Calculated properties

* intermetallic TaWRh4Ni2 (P1): r2SCAN volume 13.5 Å³/atom
* Cu3SbS4 (P-43m), P-43m order: SevenNet-l3i5 (machine-learned potential) volume 19.9 Å³/atom; vs measured: Cu3SbS4 (I-42m): volume 19.55 Å³/atom (diffraction)